{"formula": "Fe2PdNiB2", "sg": "Cm, no. 8", "xc": "PET-OMat-S (machine-learned potential)", "remark": "without LO-TO splitting", "highest optical phonon frequency at Γ [cm⁻¹]": 519}
{"formula": "YSc3Al2N6", "sg": "P-3m1, no. 164", "xc": "PET-OMAD-S (machine-learned potential)", "relative energy vs. the P3m1 ordering with 17% heteroatomic pairs [meV per atom]": 4.414}
{"formula": "Au9InSnSb", "sg": "P4mm", "xc": "MACE-MPA-0 (machine-learned potential)", "remark": "without LO-TO splitting", "highest optical phonon frequency at Γ [cm⁻¹]": 114}
{"formula": "PdIn", "sg": "Pm-3m", "case": "at 2.5 GPa", "xc": "PBEsol", "mean atomic volume [Å3/atom]": 17}
{"formula": "ordered AlTe0.5Se0.5", "case": "freestanding sheet, +1% biaxial strain in its plane", "xc": "PBEsol", "mean distance to the closest neighbouring atom [Å]": 2.527, "thickness between the outermost atoms [Å]": 5.228, "minimum first-shell distance around Al [Å]": 2.452, "maximum first-shell bond length around aluminum [Å]": 2.698}
{"formula": "Nd2AlGaO6", "sg": "R-3, no. 148", "case": "+3% biaxial strain in the (0001) plane, other dimensions held", "xc": "revTPSS", "magnetic moment per atom [Bohr magnetons per atom]": 0.6}
{"formula": "GeSi4C4Sn", "sg": "P3m1, no. 156", "xc": "GFN1-xTB (tight binding)", "mean atomic volume [Å3/atom]": 14}
{"formula": "Mg2Cd4S3Se3", "sg": "P3m1, no. 156", "xc": "r2SCAN", "unit-cell parameter a [Å]": 4.206, "unit cell dimension c [Å]": 20.55, "ρ [g/cc]": 4.385, "mean distance to the closest neighbouring atom [Å]": 2.544, "minimum first-shell distance around S [Å]": 2.441, "maximum first-shell bond length around sulfur [Å]": 2.562}
{"formula": "ordered Mg0.5Zn0.5O", "sg": "P-6m2, no. 187", "case": "+0.8% uniaxial strain along [0001]", "xc": "r2SCAN", "calculated direct band gap [eV]": 2.527, "experiment": "Mg0.5Zn0.5O (alloy, P63mc): band gap 4.5 eV (film)"}
{"formula": "Ta3Ge2Si", "sg": "P-3m1, no. 164", "xc": "PET-OMAD-S (machine-learned potential)", "elastic stiffness c44 [GPa]": 86.92}
{"formula": "delafossite CuGaO2", "sg": "R-3m, no. 166", "xc": "PBEsol", "mean atomic volume [Å3/atom]": 11, "experiment": "volume 11.32 Å³/atom (diffraction)"}
{"formula": "VO2", "sg": "I4/m, no. 87", "case": "spins ferromagnetic", "xc": "PBE", "E_f [eV atom⁻¹]": -2.3, "experiment": "VO2 (α): formation enthalpy -713.7 kJ/mol (298 K)"}
{"formula": "Al2B3N5", "sg": "R3m, no. 160", "case": "+3% uniaxial strain along [0001], other dimensions held", "xc": "SevenNet-0 (machine-learned potential)", "E_strained − E_unstrained [meV per atom]": 13.35, "stress along the uniaxial loading direction (positive for tension) [GPa]": 17.69}
{"formula": "HfZrGe2O8", "sg": "I-4m2", "xc": "PBE", "directional harmonic mean hole mass ⟨1/mh*⟩⁻¹ [m₀]": 2.306}
{"formula": "Bi2Sb4Se6Te3", "case": "freestanding sheet, -2.4% biaxial strain in its plane", "xc": "PBE", "effective mass of electrons [m₀]": 0.10}
{"formula": "ordered AlP0.375As0.625", "sg": "Pm, no. 6", "case": "-1.2% uniaxial strain along [001]", "xc": "PBEsol", "effective mass of electrons [m₀]": 0.31}